DFT results

With HSE, we obtain for Hg2CdSe2Te(110) surface (#36) (film thickness 13.2 Å) an ionisation energy of 5.8 eV.
With DFT-LDA, we obtain for MgSr2S3(10-10) surface (#164) (film thickness 3.5 Å) an ionisation energy of 3.5 eV.
Calculations on GaB4As5(100) surface (#44) (film thickness 5.2 Å) with HSE yield an ionisation energy of 5.8 eV.
Calculations on In2BaTe4(101) surface (#125) (film thickness 10.9 Å) with r²SCAN+D4 yield an ionisation energy of 5.4 eV.
With HISS, we obtain for a sheet of molybdenum ditelluride (#187) (1-layer) an ionisation energy of 5.3 eV. Measurements on MoTe2 (P63/mmc) find an ionisation energy of 4.9 eV ((0001) face, photoemission).
Calculations on ScNaS2(11-20) surface (#166) (film thickness 5.6 Å) with GGA-PBEsol yield an ionisation energy of 4.7 eV.
With r²SCAN, we obtain for CuGdO3(100) surface (#62) (film thickness 9.4 Å) an ionisation energy of 5.8 eV.
With optB88-vdW, we obtain for InSnRbCl6(11-20) surface (#149) (film thickness 10.6 Å) an ionisation energy of 6.8 eV.
With HSE, we obtain for the (001) surface of RhBiSe (P213) (12.6 Å film) an ionisation energy of 4.9 eV.
Calculations on the (001) surface of FeAuSb4 (P21/c) (12.9 Å film) with HSE12 yield an ionisation energy of 4.3 eV.
With GGA-PBEsol, we obtain for the (100) surface of Ag2AlBO4 (I-4) (12.0 Å film) an ionisation energy of 5.5 eV.
Calculations on a sheet of magnesium iodide (#166) (3-layer stack) with rVV10 yield an ionisation energy of 6.5 eV.
With GGA-PBEsol, we obtain for the (110) surface of La2Se3 (P21/m) (11.3 Å film) an ionisation energy of 5.5 eV.
Calculations on the (311) surface of ceria (CeO2) (Fm-3m) (9.8 Å film) with HSE yield an ionisation energy of 6.1 eV. In experiments on CeO2 (Fm-3m), the ionisation energy is 7.6 eV (film, (100) face, photoelectron spectroscopy).
Calculations on the (110) surface of MgZn2Te3 (C2221) (5.9 Å film) with r²SCAN yield an ionisation energy of 5.9 eV.
Calculations on the (100) surface of Pb2HgF6 (Immm) (8.2 Å film) with GGA-PBEsol yield an ionisation energy of 6.5 eV.